Computed values

monoclinic tungsten(VI) oxide (#14), +1% [010] uniaxial strain
functional: PBEsol
atomic volume: 13.7 Å³/atom
expt.: unstrained WO3 (P21/c): volume 13.24 Å³/atom (diffraction)

LaYTi2O6 (I-42m)
functional: PBEsol
atomic volume: 11.6 Å³/atom

MgZn$_{3}$Se$_{4}$ (#221)
functional: r2SCAN+rVV10
remark: doubtful
near-Fermi-level density of states (DOS, window half-width ≈ 0.2 eV): 0.136 states/eV per atom

Zr$_{2}$Ni$_{2}$ZnGe (#38), -1% [010] uniaxial strain
functional: MACE-MPA-0 (machine-learned potential)
atomic volume: 15.3 Å³/atom

ZnGa2S4 (P1)
functional: r2SCAN
remark: doubtful: it includes the strain energy of another functional's geometry
energy relative to the I$\bar{4}$ ordering: 20.39 meV atom⁻¹

GeSiO$_{4}$ (#5), +3% [001] uniaxial strain
functional: GLLB-SC
electron effective mass m*: 0.70 m_0

TiTaSi$_{4}$ (#22), +4.5% [100] uniaxial strain
functional: r2SCAN
near-Fermi-level density of states (DOS, window half-width ≈ 0.2 eV): 0.244 states/eV per atom
strain energy: 29.34 meV atom⁻¹
uniaxial tensile stress (negative in compression): 13.90 GPa

GePb3C4 (R3m), at 15 GPa
functional: PBE
near-Fermi-level density of states (DOS, window half-width ≈ 0.2 eV): 0.155 states/eV per atom

Fe$_{5}$Co$_{4}$Ni (#65)
functional: PBEsol
distance from iron to the furthest atom in its first coordination sphere: 2.436 Å

KNaHI (#99)
functional: LDA
remark: doubtful
hole effective mass (harmonic mean over directions): 1.940 m_0

theta-Al2O3 (C2/m)
functional: r2SCAN
hole effective mass (harmonic mean over directions): 4.050 m_0

VNiSi (#189)
functional: vdW-DF-C09
remark: not the ground state
near-Fermi-level density of states (DOS, window half-width ≈ 0.2 eV): 0.959 states/eV per atom
degree of spin polarisation around E$_{F}$: 19.62 %
largest on-site spin moment: 0.527 Bohr magnetons

InAl$_{2}$P$_{3}$ (#156)
functional: PBE
formation energy from the elements: -0.47 eV/atom

TaNb$_{2}$CN$_{2}$ (#71), +1.5% [010] uniaxial strain
functional: PBE
near-Fermi-level density of states (DOS, window half-width ≈ 0.2 eV): 0.436 states/eV per atom

CaZnGeSe$_{3}$ (#174)
functional: PET-OMat-S (machine-learned potential)
atomic volume: 25.5 Å³/atom

AgZnF$_{3}$ (#63), under 16 GPa
functional: PBE
atomic volume: 11.2 Å³/atom
expt.: AgZnF3 (Pm-3m) at ambient pressure: volume 11.77 Å³/atom (diffraction)